## Bi2FeGaO6 in R3, rhombohedral
DFT-r2SCAN results
net moment: 0.50 μB/atom

## YAl3Ga2N6 in P3m1
DFT-HSE06 results
calculated band gap: 1.61 eV

## GeSi5 in C2/m, monoclinic, uniaxially strained by -2% along [010]
DFT-HSE06 results
calculated smallest direct gap: 1.226 eV

## In3PSb2 in I-4m2, tetragonal
MACE-MPA-0 (machine-learned potential) results
lowest optical phonon at the zone centre (negative if imaginary): 43.09 cm⁻¹

## zinc-blende GaP
PET-OMAD-S (machine-learned potential) results
shear modulus (Hill average): 45.00 GPa
Young's modulus (Hill average): 113.3 GPa
elastic constant C11: 118.9 GPa
elastic constant C12: 58.16 GPa
elastic constant C44: 58.56 GPa
Poisson's ratio (Hill average): 0.259
experiment: shear modulus 55.3 GPa (isotropic average of measured elastic constants), Young's modulus 142.9 GPa (zincblende, isotropic polycrystal average), C11 140.5 GPa (cubic), C12 62.53 GPa (zincblende, single crystal, 300 K, n-type, 1-8e16 cm-3), C44 70.33 GPa (single crystal, 300 K), Poisson's ratio 0.31 (single crystal)

## ferroelectric LiNbO3 in R3c, rhombohedral
MACE-MPA-0 (machine-learned potential) results
volume: 11.2 Å³/atom
experiment: volume 10.62 Å³/atom (293 K, diffraction)

## 2H-AgInO2 in P63/mmc, -1% biaxial strain in the (0001) plane
DFT-PBE results
lowest optical phonon at the zone centre (negative if imaginary): 29.69 cm⁻¹

## Cs4ZnPAs in R3m, rhombohedral
revPBE+D3(BJ) results
energy of formation: -0.32 eV/atom

## Ta3WN4 in Imm2, orthorhombic, -1% (010) biaxial strain
DFT-r2SCAN results
longest distance from Ta to its first shell of neighbours: 2.223 Å
strain normal to the (010) plane: 0.472 %

## SrAu5 in P6/mmm, hexagonal, uniaxially strained by +0.75% along [0001]
DFT (LDA) results
volume: 20.5 Å³/atom
experiment: unstrained SrAu5 (P6/mmm): volume 21.10 Å³/atom (diffraction)

## KLaHfTiO6 in F-43m, cubic, at p = 8 GPa
DFT-PBEsol results
remark: doubtful
hole mass (harmonic mean over directions): 1.243 m_e

## Pd2Si in I4/mmm, tetragonal
DFT (LDA) results
volume: 14.7 Å³/atom
experiment: Pd2Si (P-62m): volume 13.94 Å³/atom (diffraction)